Simulation summary

crystal & space group & measured & functional & incompressibility [GPa] \\
\hline
monoclinic Co3Pt6CuNi2 & C2/m, No. 12 & - & EAM (force field) & 218 \\
ZrNb2AlC2 & P63/mmc & - & PET-OMAD-S (machine-learned potential) & 170 \\
CaY3Pt4Cd2 & C2 & - & PET-OMAD-S (machine-learned potential) & 101 \\
orthorhombic LaPdIn2Si & Imm2, No. 44 & - & hybrid DFT (HSE06) & 83 \\
rhombohedral IrPt & R-3m, No. 166 & Ir0.5Pt0.5 (fcc solid solution, Fm-3m): bulk modulus 321 GPa (300 K, synchrotron XRD in diamond anvil cell) & PET-OMAD-S (machine-learned potential) & 293 \\
tetragonal GaAl4P5 & I-4m2, No. 119 & - & DFT-PBEsol & 87 \\
tetragonal Hf4NiAl & I422, No. 97 & - & DFT-PBEsol & 128 \\
orthorhombic CsCa2TaO5 & Immm, No. 71 & - & MACE-MPA-0 (machine-learned potential) & 106 \\
tetragonal Au5AgAl & P4/mmm, No. 123 & - & DFT-PBEsol & 141 \\
rhombohedral SrCaRhGa & R3m, No. 160 & - & DFT-PBEsol & 30 \\
tetragonal Ti5WIn2 & I4/mmm, No. 139 & - & DFT-PBEsol & 129 \\
LaYGa2 & P4/mmm & - & HISS & 63 \\
Ti3S3Se2Te & R3 & - & rVV10 & 36 \\
orthorhombic GaAl3As3Sb & Pmm2, No. 25 & - & PET-MAD-S 1.6 (machine-learned potential) & 63 \\
hexagonal CdWN2 & P63mc, No. 186 & - & DFT-PBEsol & 201 \\
tetragonal HfNbCN & I41md, No. 109 & - & DFT-PBEsol & 288 \\
orthorhombic CoNiCu & Imm2, No. 44 & - & EAM (force field) & 162 \\
trigonal Zr3Se4Te2 & P-3m1, No. 164 & - & rVV10 & 32 \\
tetragonal Zn4SeTe3 & P4/mmm, No. 123 & - & DFT-PBEsol & 66 \\
La2W4Pb2SiGeC2 & I4mm & - & DFT-PBEsol & 138 \\
orthorhombic Li3Lu2ScPt3Sn3 & Imm2, No. 44 & - & PET-OMAD-S (machine-learned potential) & 105 \\
tetragonal CaZnCN & P4/nmm, No. 129 & - & DFT-PBEsol & 109 \\
trigonal ScGa3Al4N8 & P3m1, No. 156 & - & PET-MAD-S 1.6 (machine-learned potential) & 189 \\
ZrTiNi & P4/nmm & - & DFT-PBEsol & 139 \\